Calculations on orthorhombic ZrNbSi(010) [Pnma] (5.4 Å slab) with DFT-PBEsol yield an E_vac − EF of 3.68 eV.

With DFT-PBEsol, we obtain for body-centered tetragonal gallium(110) (10.0 Å slab) a specific surface energy of 0.72 J m⁻². When Ga (Cmce) is measured, the mean surface energy is 0.767 J/m² (283 to 293 K).

Calculations on an As dopant on a S site (AsS) in monoclinic CuAlSSe [Cc] (site fraction 1/10) with PET-OMat-S (machine-learned potential) yield a substitutional energy of 1.69 eV.

With r2SCAN+D3(BJ), we obtain for tetragonal AuAsO4(100) [I-4] (12.1 Å slab) an ionisation energy of 8.24 eV.

Calculations on orthorhombic TaWMo4(100) [Cmmm] (4.5 Å slab) with DFT-r2SCAN yield a calculated band gap of 0.00 eV.

Calculations on a neutral In vacancy (VIn) (5-fold site) in tetragonal RbIn4 [I4/mmm] (cell size N_atoms = 25) with DFT-r2SCAN yield an average nearest-neighbor outward relaxation at the defect site of -0.059 Å and a displacement d_max of the most displaced host atom of 0.490 Å.

Calculations on HfNb2VC4 [I4/mmm] with optPBE-vdW (remark: doubtful: it includes the strain energy of another functional's geometry) yield an E_f of -0.67 eV/atom.

With DFT (LDA), we obtain for orthorhombic KGaH2(001) [Cmcm] (9.0 Å slab) a calculated direct gap Eg,dir of 0.838 eV.

Calculations on tetragonal Fe2PdNi(100) [I4/mmm] (7.2 Å slab) with DFT-PBEsol yield a density of states within about 0.2 eV of the Fermi energy of 1.020 states/eV per atom, a spin polarisation in the vicinity of the Fermi level of -65.58 % and a largest local spin magnetic moment μ_spin of 3.032 μB.

Calculations on a neutral N vacancy (VN) (site 3 of 7) in monoclinic Sc4GaAl2N7 [Cm] (28 atoms per supercell, pure elements as reference) with MACE-MPA-0+D3(BJ) (machine-learned potential) yield a defect formation energy of 2.42 eV.

Calculations on hexagonal CuGe(10-10) [P63/mmc] (13.1 Å slab) with DFT (LDA) yield a density of states within about 0.2 eV of the Fermi energy of 0.435 states/eV per atom.

With DFT-HSE06, we obtain for a (100) film of HfPt2Cu (about 8 Å thick ({110} on the underlying tetragonal axes), with Ag for the outermost Cu) a calculated band gap of 0.00 eV.

With PET-MAD-S 1.6 (machine-learned potential), we obtain for Ta2VMo3 [P4/mmm] an elastic modulus C44 of 54.74 GPa, a Hill-averaged Poisson ratio of 0.328, a longitudinal acoustic velocity (polycrystalline average) of 4.742 km s⁻¹, a S-wave velocity of the polycrystalline material of 2.397 km s⁻¹ and a Debye temperature derived from elastic moduli of 317.0 K.

With DFT-HSE06, we obtain for an Ir dopant on a vanadium site (Ir_V) in kagome-staircase nickel orthovanadate (site fraction 1/4) a calculated widest band gap in the vicinity of the Fermi level of 2.214 eV, a calculated gap between the highest occupied and lowest unoccupied levels of 2.214 eV, a total spin moment per cell of 12 μB and a largest local spin magnetic moment μ_spin of 1.734 μB. Experiment gives undoped Ni3V2O8 (Kagome staircase, Cmce) a band gap of 2.29 eV (single crystal, 300 K, optical absorption).

Calculations on rhombohedral Sc2AsPO6 [R3m] with rSCAN yield an E_f of -2.63 eV/atom.

Calculations on monoclinic potassium ditungstate(010) [P21/c] (20.6 Å slab) with HSE12s yield a calculated direct gap Eg,dir of 4.568 eV.